compound	symmetry	system	functional	result	measured
KLiHfN2	P-4m2	-	PET-OMat-S (machine-learned potential)	single-crystal elastic constant C44 6.59 GPa; Voigt-Reuss-Hill Poisson ratio ν_VRH 0.319	-
hcp Al	P63/mmc	-	PET-OMAD-S (machine-learned potential)	single-crystal elastic constant C44 9.32 GPa	-
CdHgSe2	P-4m2	constrained to the CdHgS2 lattice	Stillinger-Weber (force field)	single-crystal elastic constant C44 30.72 GPa; Voigt-Reuss-Hill Poisson ratio ν_VRH 0.337; v_L (polycrystal) 3.701 km s⁻¹; polycrystalline transverse sound velocity 1.835 km s⁻¹; elastic Debye temperature θ_D 209.8 K	-
Pd3Ag2Cu7	P-4m2	-	PET-OMat-S (machine-learned potential)	single-crystal elastic constant C44 64.59 GPa	-
TaNbN2	P-6	-	PET-MAD-S 1.6 (machine-learned potential)	single-crystal elastic constant C44 182.4 GPa	-
LiIrIn2	Fm-3m	-	DFT-PBEsol	single-crystal elastic constant C44 77.73 GPa; direction-averaged ω_p 6.944 eV; orientationally averaged ρλ figure of merit 9.639 10⁻¹⁶ Ω m²; Voigt-Reuss-Hill Poisson ratio ν_VRH 0.337; v_L (polycrystal) 4.089 km s⁻¹; polycrystalline transverse sound velocity 2.027 km s⁻¹	-
InGaS2	R3m	-	SevenNet-l3i5+D3(BJ) (machine-learned potential)	single-crystal elastic constant C44 3.24 GPa; Voigt-Reuss-Hill Poisson ratio ν_VRH 0.349	-
In4TeSe2S	P3m1	-	SevenNet-l3i5+D3(BJ) (machine-learned potential)	single-crystal elastic constant C44 6.41 GPa; Voigt-Reuss-Hill Poisson ratio ν_VRH 0.330	-
LiCa2In	Fm-3m	-	DFT-r2SCAN	single-crystal elastic constant C44 32.02 GPa; Voigt-Reuss-Hill Poisson ratio ν_VRH 0.202; v_L (polycrystal) 4.495 km s⁻¹; polycrystalline transverse sound velocity 2.747 km s⁻¹; elastic Debye temperature θ_D 294.9 K	-
Ta6Co7	R-3m	-	EAM (force field)	single-crystal elastic constant C44 33.48 GPa	-
InGaAs2	P-4m2	on the lattice of InGaP2	MACE-MPA-0 (machine-learned potential)	single-crystal elastic constant C44 40.22 GPa; Voigt-Reuss-Hill Poisson ratio ν_VRH 0.372; v_L (polycrystal) 4.636 km s⁻¹; polycrystalline transverse sound velocity 2.091 km s⁻¹; elastic Debye temperature θ_D 244.2 K	-
In2AlSb2As	P3m1	-	DFT-PBEsol	single-crystal elastic constant C44 21.76 GPa; Voigt-Reuss-Hill Poisson ratio ν_VRH 0.294; H_V (empirical estimate) 3.594 GPa; v_L (polycrystal) 3.965 km s⁻¹; polycrystalline transverse sound velocity 2.142 km s⁻¹; elastic Debye temperature θ_D 227.4 K	-
wurtzite InAs	P63mc	-	CHGNet 0.3.0 (machine-learned potential)	single-crystal elastic constant C44 4.00 GPa; Voigt-Reuss-Hill Poisson ratio ν_VRH 0.426; H_V (empirical estimate) 0.770 GPa; v_L (polycrystal) 2.728 km s⁻¹; polycrystalline transverse sound velocity 0.981 km s⁻¹; elastic Debye temperature θ_D 107.1 K	InAs (F-43m): Poisson's ratio 0.282 (isotropic average of measured elastic constants), longitudinal speed of sound 4.35 km/s, transverse speed of sound 2.35 km/s; InAs (sphalerite, F-43m): Vickers hardness 3.3 GPa; InAs (zinc blende, F-43m): Debye temperature 247 K
Fe3CoNi	R3m	-	MEAM (force field)	single-crystal elastic constant C44 52.67 GPa; Voigt-Reuss-Hill Poisson ratio ν_VRH 0.350; v_L (polycrystal) 5.747 km s⁻¹; polycrystalline transverse sound velocity 2.764 km s⁻¹; elastic Debye temperature θ_D 409.7 K	-
AlBNAs	P-6m2	-	PET-MAD-S 1.6+D3(BJ) (machine-learned potential)	single-crystal elastic constant C44 4.21 GPa	-
Heusler TiRu2Al	Fm-3m	-	DFT-PBE	single-crystal elastic constant C44 94.44 GPa; Voigt-Reuss-Hill Poisson ratio ν_VRH 0.306; v_L (polycrystal) 6.407 km s⁻¹; polycrystalline transverse sound velocity 3.388 km s⁻¹; elastic Debye temperature θ_D 466.6 K	-